Simulation summary

At the DFT (LDA) level, cubic IrMgPtTi in F-43m shows a density of states within about 0.2 eV of the Fermi energy of 0.708 states/eV per atom and a Fermi-surface average of vF of 4.058 10⁵ m/s.

According to vdW-DF2, trigonal AsGa2P in P3m1 (+0.5% (0001) biaxial strain) has an atomic volume of 24.7 Å^3/atom.

At the PET-OMAD-S+D3(BJ) (machine-learned potential) level, zinc-blende InSb in F-43m shows an average κL at room temperature of 13.19 W/m·K and a directionally averaged lattice thermal conductivity at room temperature without isotope scattering of 13.28 W/m·K. Experiment gives it a thermal conductivity of 17 W/(m K) (zincblende, 298 K).

At the DFT-PBEsol level, rhombohedral NbP2Sc in R-3m (at the lattice parameters of ScZrP2) shows a computed energy band gap of 0.00 eV.

At the DFT-HSE06 level, rhombohedral Mg2Ti3 in R-3m shows a net magnetic moment μ of 0.49 μB per atom.

At the DFT-r2SCAN level, InGa3Al2P6 in Pmm2 shows an atomic volume of 21.2 Å^3/atom.

At the HISS level, orthorhombic Br4Cu2KLi in I222 (+1% uniaxial strain parallel to [010]) shows a minimum optical phonon frequency ω_min at the Γ point (imaginary modes negative) of 30.65 cm⁻¹.

According to DFT-r2SCAN, monoclinic CsH2KS2 in Pm (+2% (100) biaxial strain) has a static dielectric constant ε0 of 8.9.

According to DFT-r2SCAN, cubic Si in Ia-3 (remark: metallic, and in good metals electrons carry most of the heat; the lattice part leaves out scattering by electrons, so may be too high) has a minimum optical phonon frequency ω_min at the Γ point (imaginary modes negative) of 174.4 cm⁻¹, an average κL at room temperature of 37.41 W/m·K and a directionally averaged lattice thermal conductivity at room temperature without isotope scattering of 38.68 W/m·K. Experiment gives Si (Ia-3) a thermal conductivity of 20 W/(m K) (polycrystal, 300 K, measured total).

According to DFT-HSE06, trigonal BaGa2LuPd2 in P-3m1 has an E_form of -0.85 eV per atom.

According to DFT-r2SCAN, tetragonal Br2Cl4Fr2NaSc in I4/mmm (remark: without LO-TO splitting) has a highest optical phonon frequency at Γ of 288 cm⁻¹.

At the SCAN+rVV10 level, orthorhombic CSi in Cmmm (+1.6% (001) biaxial strain) shows a strain energy Es of 6.461 meV/atom and a mean in-plane stress σ∥ (positive = tensile) of 4.465 GPa.

At the DFT-PBEsol level, tetragonal Al2NP in P-4m2 shows a compression modulus of 127 GPa.

At the DFT-PBEsol level, tetragonal HfO4Zr in P-4m2 shows a static dielectric constant ε0 of 55.3. In experiments on Hf0.5Zr0.5O2 (alloy, mixed orthorhombic/tetragonal), the static permittivity is 61 (298 K, 10 nm ALD film, oxygen-deficient (0.1 s ozone dose), 1 kHz, zero bias, small-signal capacitance).

At the DFT-r2SCAN level, trigonal GeSSb4Te6 in P-3m1 shows a computed energy band gap of 0.30 eV.

At the r2SCAN+rVV10 level, orthorhombic O3TiZn in Cmc2_1 shows an E_form of -2.65 eV per atom. When O3TiZn (R-3) is measured, the formation enthalpy is -309.1 kcal/mol, or -2.681 eV/atom (298 K).

At the DFT-r2SCAN level, tetragonal InIrO4 in I4_1md shows an atomic volume of 11.7 Å^3/atom.

At the SevenNet-l3i5 (machine-learned potential) level, hexagonal InLu2 in P6_3/mmc (at the lattice parameters of Y2In) (remark: without LO-TO splitting) shows a highest optical phonon frequency at Γ of 95 cm⁻¹.

According to DFT-PBEsol, rhombohedral Pb5STe4 in R3m (remark: doubtful: the gap is so narrow that the bands may be inverted) has a hole effective mass (harmonic mean over directions) of 0.652 m_e.

At the EAM (force field) level, Au5Ni in P4/mmm shows a shear modulus (VRH average) of 31.44 GPa, a modulus of elasticity (Hill average) of 88.53 GPa, a stiffness matrix element C11 of 213.5 GPa, a stiffness matrix element C12 of 124.2 GPa, a stiffness matrix element C13 of 149.9 GPa and a stiffness matrix element C33 of 171.6 GPa.

According to HSE06+D3(BJ), trigonal Cl2SSr2 in P-3m1 has a minimum optical phonon frequency ω_min at the Γ point (imaginary modes negative) of 84.23 cm⁻¹.

At the DFT-r2SCAN level, tetragonal Au2BaInZn in I-4m2 shows a D_calc of 9.575 g/cm³, an average distance from each atom to its closest neighbor of 2.906 Å, a unit cell dimension a of 4.541 Å, a c lattice constant of 11.96 Å and a mean bond length between the In site and its 4 nearest neighbours of 2.753 Å.

At the DFT-r2SCAN level, monoclinic GaIn3Se2Y4 in Pm (+0.8% uniaxial strain parallel to [010]) shows a distance from In to its farthest first-shell neighbor of 2.729 Å and an average lateral strain of -0.268 %.

According to DFT-HSE06, Sc2TeS in P63/mmc (on the lattice of Y2TeS) has a computed energy band gap of 0.00 eV.